Computed values

PBEsol+D3(BJ) predicts that GeSiN2O (P21) (-3% biaxial strain in the (100) plane) has a calculated E_g (direct) of 3.947 eV.
As measured, unstrained ZnS (zincblende, F-43m) has a band gap of 3.54 eV (300 K, direct). HSE06@PBE gives cubic ZnS (uniaxial strain ∥ [111]: -2%) a calculated band-gap energy of 3.34 eV.
MACE-MPA-0 (machine-learned potential) gives orthorhombic Pb4Sn2Se4TeS (Amm2, #38) a mean atomic volume of 30.1 Å³/atom.
As measured, unstrained BaTiO3 (R3m) has a volume of 12.84 Å³/atom (diffraction). WC predicts that rhombohedral BaTiO3 (-0.8% biaxial strain parallel to (10-10)) has a mean atomic volume of 12.6 Å³/atom.
Experiment gives Co2FeAl (alloy, Pm-3m) a formation enthalpy of -90 kJ/mol (298 K, high-temperature direct synthesis calorimetry). DFT (PBEsol) gives tetragonal Co2FeAl (P4/mmm, #123) a heat of formation of -0.31 eV per atom.
DFT (PBEsol) gives monoclinic SrC2N2Se2 (C2/c, #15) (uniaxial strain ∥ [001]: -1.2%) (remark: doubtful) a reciprocal of the direction-averaged inverse hole effective mass of 2.101 m_e.
PET-OMat-S (machine-learned potential) gives tetragonal ordered Ta0.5Nb0.5C (P4/mmm, #123) (+1% biaxial strain parallel to (110)) a mean atomic volume of 11.5 Å³/atom.
Experiment gives GaSb0.25As0.75 (alloy, F-43m) a band gap of 1.08 eV (film, 300 K, photoemission). PBEsol0 predicts that cubic ordered GaSb0.25As0.75 (P-43m, #215) has a calculated band-gap energy of 1.35 eV.
DFT (PBEsol) gives trigonal IrPtCo2Cu2 (P3m1, #156) (uniaxial strain ∥ [0001]: +1%) a mean atomic volume of 12.5 Å³/atom.
MACE-MPA-0 (machine-learned potential) gives cubic perovskite LaAlO3 a lowest zone-centre optic mode frequency (negative when imaginary) of 125.5 cm-1.
PET-MAD-S 1.6 (machine-learned potential) predicts that orthorhombic MgPdF4 (Cmmm, #65) (+2% biaxial strain parallel to (010)) has a mean atomic volume of 12.7 Å³/atom.
PBE+U gives CuCdMnF6 (P-31c) an a of 5.454 Å and a unit-cell edge length c of 9.608 Å.
PET-OMat-S+D3(BJ) (machine-learned potential) gives tetragonal Cd6ZnS7 (I-4m2, #119) a compression modulus of 61 GPa.
DFT (PBE) gives La2YLuO6 (P3m1) (P3m1 order with 10% unlike pairs) a total energy minus that of the P3m1 configuration in which 20% of pairs are unlike of -8.764 meV per atom.
MACE-MPA-0 (machine-learned potential) predicts that monoclinic SnSi11 (Cm, #8) has an elastic Debye temperature θ_D of 419.5 K.
r2SCANh predicts that tetragonal Ca2TiSnO6 (I4/m, #87) has a calculated E_g (direct) of 4.791 eV.
WC predicts that LiSc2Ga2 (P4/mbm) (+2.4% biaxial strain in the (100) plane, other dimensions held) (remark: doubtful: the k-mesh, or the interpolation on it, may be too coarse) has a DOS within ~0.2 eV of E_F of 0.781 states/eV per atom.
DFT-LDA gives a two-dimensional crystal of FeBi2Se4 (isotropic in-plane strain of +6%) a mean distance to the closest neighbouring atom of 2.766 Å, a thickness between the outermost atoms of 9.230 Å, a minimum first-shell coordination distance d_min of Fe of 2.679 Å and a longest center-to-vertex distance in the Fe coordination polyhedron of 2.679 Å.
In experiments on Fe0.6Ni0.4 (alloy, Fm-3m), the saturation moment per atom is 1.8 μB (experimental value quoted from Swartzendruber et al.). DFT (PBE) predicts that monoclinic Fe3Ni2 (C2/m, #12) has a total magnetic moment per atom of 1.81 μ_B/atom.
SevenNet-0+D3(BJ) (machine-learned potential) predicts that hexagonal ScNbAs2 (P-6m2, #187) (under 10 GPa pressure) has a mean atomic volume of 16.9 Å³/atom.
PET-OMAD-S (machine-learned potential) predicts that orthorhombic KSbO3 (Pnma, #62) (remark: doubtful) has a ΔE relative to R-3 of 116.0 meV per atom.
optB88-vdW predicts that ZrZn (Pm-3m) has a stiffness matrix element C44 of 62.75 GPa, a Poisson's ratio (Voigt–Reuss–Hill average) of 0.337, a longitudinal wave speed c_L in a polycrystal of 4.779 km s⁻¹, a polycrystalline transverse sound velocity of 2.372 km s⁻¹ and an elastic Debye temperature θ_D of 298.4 K.
DFT (PBEsol) gives Lu2SbBi (R-3m) a theoretical density of 10.12 g/cm3, a mean distance to the closest neighbouring atom of 3.022 Å, an a of 4.289 Å, a unit-cell edge length c of 21.03 Å and a ⟨d⟩ from the Sb site to its 6 NNs of 3.009 Å.
DFT (PBEsol) gives orthorhombic Cu2InAlO4 (Imm2, #44) (under biaxial strain of -3% in the (100) plane, other dimensions fixed) a calculated E_g (direct) of 1.484 eV.
When MoSSe (P3m1) is measured, the optical gap is 1.68 eV (film, 1 layer, photoluminescence). GW (G0W0@PBE) gives hexagonal MoSSe (P-6m2, #187) (under uniaxial strain of -1.5% in the [11-20] direction, other dimensions fixed) a calculated band-gap energy of 1.15 eV.
DFT (PBE) predicts that monoclinic MnVO4 (P2_1/c, #14) has a calculated band-gap energy of 0.00 eV.
DFT-LDA predicts that L12 Fe3Al (AFM stacking of FM (111) layers) (remark: doubtful: it includes the strain energy of another functional's geometry) has an energy relative to the ferromagnetically initialized state of 177.9 meV per Fe atom.
rev-vdW-DF2 gives hexagonal NbMoN2 (P-6, #174) (uniaxial strain ∥ [11-20]: -1.5%) a DOS within ~0.4 eV of E_F of 0.519 states/eV per atom.
DFT (PBEsol) predicts that cubic BiTiO3 (Pm-3m, #221) has a lowest zone-centre optic mode frequency (negative when imaginary) of -75.74 cm-1.
In experiments on WN (hexagonal, WC type (Bh), P-6m2), a = 2.893, c = 2.826 Å (possibly oxygen-containing). In experiments on unstrained WN (hexagonal, P-6m2), the density is 15940 kg/m³, or 15.94 g/cm³. DFT (PBEsol) gives δ-WN (uniaxial strain ∥ [1-100]: +1%) an a of 2.867 Å, a unit-cell edge length c of 2.868 Å, a theoretical density of 16.18 g/cm3, a mean distance to the closest neighbouring atom of 2.184 Å, a minimum first-shell coordination distance d_min of W of 2.184 Å and a longest center-to-vertex distance in the W coordination polyhedron of 2.192 Å.
DFT (r2SCAN) gives a two-dimensional crystal of Hf3SnS8 a heat of formation of -1.44 eV per atom.
DFT (PBE) predicts that Rb6O2ClI (P4/mmm) has an electron band mass of 0.32 m_e.